First-principles data

monoclinic Sc3AlN4 (P2/c)
functional: DFT (r2SCAN)
remark: doubtful: it includes the strain energy of another functional's geometry
energy of formation: -1.9 eV per atom

orthorhombic SnGe (Pmma), at 6 GPa
functional: DFT (PBE)
calculated band gap: 0.0 eV

trigonal TaWSe4 (P-3m1), +1.6% uniaxial strain along [1-100], other dimensions held
functional: PBE+D3(BJ)
mean distance to the nearest neighbour: 2.567 Å
shortest distance from W to its first shell of neighbours: 2.551 Å
longest distance from W to its first shell of neighbours: 2.563 Å

cuprite (red copper oxide), +2.4% biaxial strain in the (111) plane, other dimensions held
functional: optB88-vdW
energy relative to the unstrained cell: 10.01 meV/atom
mean in-plane stress, positive in tension: 4.643 GPa

tetragonal Hf3ZrO8 (P-42m), -2% uniaxial strain along [001]
functional: DFT (r2SCAN)
remark: doubtful: two programs disagree under PBEsol
shortest distance from Zr to its first shell of neighbours: 2.087 Å
longest distance from Zr to its first shell of neighbours: 2.087 Å

trigonal ZnGe2HfO5 (P3m1)
functional: DFT (LDA)
remark: doubtful: it includes the strain energy of another functional's geometry
energy of formation: -1.9 eV per atom

trigonal Zn2SeTe (P3m1)
functional: SevenNet-0 (machine-learned potential)
elastic constant C44: 11.52 GPa
Poisson's ratio (Hill average): 0.359
longitudinal speed of sound in a polycrystal: 3.514 km/s
transverse speed of sound in a polycrystal: 1.648 km/s
elastic Debye temperature: 185.1 K

tetragonal BaSrGe2O6 (P4/mmm)
functional: PBE+D3(BJ)
energy of formation: -2.2 eV per atom

Cs (Im-3m), -2.4% uniaxial strain along [001], other dimensions held
functional: DFT (r2SCAN)
mean distance to the nearest neighbour: 5.386 Å
shortest distance from Cs to its first shell of neighbours: 5.386 Å
longest distance from Cs to its first shell of neighbours: 5.386 Å

tetragonal Pb2AlTaO6 (P4/mmm)
functional: DFT (PBEsol)
remark: doubtful
mean electron mass: 0.41 electron masses

orthorhombic SrPbTi2O6 (Pmm2), -2.25% biaxial strain in the (010) plane
functional: DFT (PBEsol)
remark: doubtful
mean electron mass: 0.64 electron masses

2H-WS2 (P63/mmc)
functional: GFN1-xTB (tight binding)
remark: doubtful: it relaxed to a cell whose proportions differ from the given one's by over 8%
volume: 17 Å³ per atom
lab value: volume 17.68 Å³/atom (diffraction)